First-principles data

At the DFT-r2SCAN level, AlAs3In2 (space group P63mc) shows a lattice parameter a of 4.204 angstrom and a cell length c of 20.79 angstrom. At the DFT-r2SCAN level, Ge at the C position (GeC) (site 3 of 7) in C7Hf4Nb2Ti (space group Imm2) (on 1 of 14 sublattice sites) shows a lattice parameter a of 3.247 angstrom, a length of lattice vector b of 4.621 angstrom, a cell length c of 22.86 angstrom, an average bond length at the dopant site (6 nearest neighbors) of 2.482 angstrom and a relative change in volume per atom of 3.818 %. At the DFT-r2SCAN level, W at the Pa position (WPa) in P2Pa (space group P4/nmm) (on 1 of 8 sublattice sites) shows a lattice parameter a of 3.812 angstrom, a cell length c of 7.824 angstrom, an average bond length at the dopant site (9 nearest neighbors) of 2.639 angstrom and a relative change in volume per atom of -3.143 %. At the DFT-r2SCAN level, MgFe2 (space group P63/mmc) shows a lattice parameter a of 4.994 angstrom, a cell length c of 8.049 angstrom, a ρ of 5.196 g/cm^3, a ⟨dNN⟩ of 2.610 angstrom and a closest atom–atom distance of 2.468 angstrom. According to DFT-r2SCAN, Li at the Au position (LiAu) in Au2CaCuIn3Y2 (space group Cm) (on 1 of 6 sublattice sites) has a lattice parameter a of 7.774 angstrom, a length of lattice vector b of 13.38 angstrom, a cell length c of 3.870 angstrom, an average bond length at the dopant site (9 nearest neighbors) of 3.043 angstrom and a relative change in volume per atom of 0.444 %. According to r2SCAN+rVV10, Te at the Sb position (TeSb) in Ge2S3Sb (space group P-1) (on 1 of 6 sublattice sites) has a lattice parameter a of 3.561 angstrom, a length of lattice vector b of 7.506 angstrom, a cell length c of 10.57 angstrom, an average bond length at the dopant site (2 nearest neighbors) of 2.505 angstrom and a relative change in volume per atom of 0.117 %. According to DFT-PBEsol, Au5In3 (space group Cmcm) has a lattice parameter a of 8.571 angstrom, a length of lattice vector b of 7.287 angstrom and a cell length c of 10.07 angstrom. At the DFT-HSE06 level, LiBaBi (space group P63/mmc) shows a lattice parameter a of 4.997 angstrom, a cell length c of 9.245 angstrom, a ρ of 5.869 g/cm^3, a ⟨dNN⟩ of 3.155 angstrom and a closest atom–atom distance of 2.885 angstrom. As measured, LiBaBi (P63/mmc) has a = 4.992 Å (single crystal, 200 K, single-crystal X-ray diffraction). According to DFT-r2SCAN, Hg3S7SeZn5 (space group P3m1) has a lattice parameter a of 3.950 angstrom and a cell length c of 26.32 angstrom. At the DFT-PBEsol level, Ni at the Au position (NiAu) in Au2BiPd2 (space group P4/mbm) (on 1 of 12 sublattice sites) shows a lattice parameter a of 7.264 angstrom, a cell length c of 3.427 angstrom, an average bond length at the dopant site (6 nearest neighbors) of 2.622 angstrom and a relative change in volume per atom of -1.254 %. At the DFT-r2SCAN level, CoInTi2 (space group P-1) shows a lattice parameter a of 3.094 angstrom, a length of lattice vector b of 6.457 angstrom, a cell length c of 6.935 angstrom, a ρ of 6.701 g/cm^3, a ⟨dNN⟩ of 2.450 angstrom and an average distance d_avg from Co to the 9 nearest atoms of 2.537 angstrom. According to DFT-r2SCAN, Sn at the Mg position (SnMg) in CMgTi3 (space group Pm-3m) (on 1 of 8 sublattice sites) has a lattice parameter a of 4.243 angstrom, an average bond length at the dopant site (12 nearest neighbors) of 2.993 angstrom and a relative change in volume per atom of -0.301 %. At the DFT-HSE06 level, H substituting for O (site 1 of 3) in LaB3O6 (space group C2/c) (1 in 36) shows a lattice parameter a of 9.992 angstrom, a length of lattice vector b of 8.169 angstrom, a cell length c of 6.593 angstrom, an average bond length at the dopant site (2 nearest neighbors) of 1.711 angstrom and a relative change in volume per atom of 0.172 %. At the DFT-r2SCAN level, GaIn5Sb6 (space group C2) shows a lattice parameter a of 14.49 angstrom, a length of lattice vector b of 6.477 angstrom, a cell length c of 9.180 angstrom, a ρ of 5.582 g/cm^3, a ⟨dNN⟩ of 2.764 angstrom and a cell angle beta (conventional cell) of 108.4 deg. At the DFT-r2SCAN level, I at the Br position (IBr) (site 1 of 8) in Br4Rb (space group P1) (on 1 of 24 sublattice sites) shows a lattice parameter a of 5.795 angstrom, a length of lattice vector b of 7.517 angstrom, a cell length c of 9.222 angstrom, an average bond length at the dopant site (2 nearest neighbors) of 2.900 angstrom and a relative change in volume per atom of 1.186 %. At the DFT-r2SCAN level, C at the B position (CB) in BNi4Y (space group P6/mmm) (25% C doping) shows a lattice parameter a of 4.953 angstrom, a cell length c of 6.845 angstrom, an average bond length at the dopant site (6 nearest neighbors) of 1.979 angstrom and a relative change in volume per atom of -0.399 %.